Formula; Space group; System; experiment; Functional; Average volume per atom [A^3/atom]
SrAl2Te4; I422; -; -; PET-OMAD-S (machine-learned potential); 31.9
Na₃La₃S₃Te₂Se; Cm; -; -; r2SCAN+SOC; 29.0
magnesium cyanamide; R-3m; -3% uniaxial strain along [11-20]; -; PET-MAD-S 1.6 (machine-learned potential); 10.7
Cs₂MgPbTe₄ (cesium magnesium lead telluride); I-42m; -; -; HSE06; 41.0
ordered Si₀.₅Ge₀.₁₂₅Sn₀.₃₇₅; P-43m; -; -; BLYP; 28.4
GeSi₆C; R3m; at 10 GPa; -; GFN1-xTB (tight binding); 18.2
AuSbS₂; Cm; -; -; rev-vdW-DF2; 23.4
BaSc2La; P4/mmm; -; -; PBEsol; 31.9
WC-type tantalum carbide; -; -; TaC (Fm-3m): volume 11.04 Å³/atom (diffraction); PET-OMat-S (machine-learned potential); 11.6
GaAl₂PAs₂; P3m1; -1.2% biaxial strain in the (0001) plane; -; PET-OMat-S (machine-learned potential); 22.3
TiRhCu₂ intermetallic; P4/mmm; -; -; WC; 13.0
tetragonal BaO2; I4/mmm; -1% uniaxial strain along [100]; unstrained BaO2 (I4/mmm): volume 16.52 Å³/atom (diffraction); r2SCAN; 16.5